Calculated properties

Q: What does PBEsol give for AlN (aluminum nitride) (space group P63/mmc, No. 194) (uniaxially strained by +0.75% along [11-20])?
A: The hole mass (harmonic mean over directions) is 0.679 m_e, the energy relative to the unstrained cell is 0.770 meV/atom and the uniaxial stress, positive in tension is 3.963 GPa.

Q: What does PBEsol give for Pb3STe2 (space group I4/mmm) (-2.4% uniaxial strain along [001])?
A: The volume is 30.3 Å³ per atom.

Task: estimate the PBE result for CrVF6Cl2 (space group Fm-3m, No. 225).
Answer: theoretical band gap 0.00 eV

Q: What does PBE give for intermetallic CuAl2 (space group I4/mmm, No. 139) (remark: doubtful)?
A: The mean Fermi velocity is 10.42 10⁵ m/s.

Task: estimate the r2SCAN result for enargite-type Cu3PSe4 (+1% (100) biaxial strain, out-of-plane dimension fixed).
Answer: theoretical band gap 0.30 eV
When unstrained Cu3PSe4 (Pmn21) is measured, the band gap is 1.35 eV (optical band gap).

Q: What does PET-MAD-S 1.6 (machine-learned potential) give for Hg2MgZn3Se6 (mercury magnesium zinc selenide) (space group Cc, No. 9)?
A: The volume is 25.4 Å³ per atom.

Task: estimate the PBE result for Pt3Pd2Ni3Si4 (platinum palladium nickel silicide) (space group Pm, No. 6).
Answer: volume 13.5 Å³ per atom

Task: estimate the r2SCAN result for Hf3ScN4 (hafnium scandium nitride) (space group Pm-3m, No. 221).
Answer: formation energy -2.09 eV per atom